First-principles data

According to r2SCAN, AlScYN3 (space group Imm2, orthorhombic) (remark: doubtful: it includes the strain energy of another functional's geometry) has an energy of formation of -1.6 eV/atom.
According to PBE, Mg2Hg3S4Se (space group R3m) has an energy of formation of -0.6 eV/atom.
According to PBEsol, zirconium orthogermanate (space group I-4m2, tetragonal) has an energy of formation of -2.5 eV/atom.
According to PBEsol, Al5P2As3 (space group Imm2) has an energy of formation of -0.5 eV/atom.
According to r2SCAN, VTe4 (space group C2/c) (remark: doubtful: it includes the strain energy of another functional's geometry) has an energy of formation of -0.2 eV/atom.
At the LDA level, CuZnO2 (space group P3m1) (remark: doubtful: it includes the strain energy of another functional's geometry) shows an energy of formation of -1.2 eV/atom.
According to LDA, AgSb2AlTe5 (space group P3m1) (remark: doubtful: it includes the strain energy of another functional's geometry) has an energy of formation of -0.1 eV/atom.
According to PET-OMAD-S (machine-learned potential), Sn2CGe (space group P-4m2, tetragonal) has an energy of formation of 0.6 eV/atom.
According to PBEsol, GaScY6N8 (space group P2/m, monoclinic) has an energy of formation of -1.6 eV/atom.
As measured, NbSn0.3333 (alloy, Pm-3n) has a formation enthalpy of -21.59 kJ/mol (298 K, Knudsen effusion mass spectrometry at high temperature). According to revPBE, niobium stannide (space group Pm-3m, cubic) has an energy of formation of -0.1 eV/atom.
According to PBE+U, Na2FeGaF7 (space group Imma) has an energy of formation of -2.9 eV/atom.
According to MACE-MPA-0 (machine-learned potential), InCu (space group Pm-3m, cubic) has an energy of formation of 0.1 eV/atom.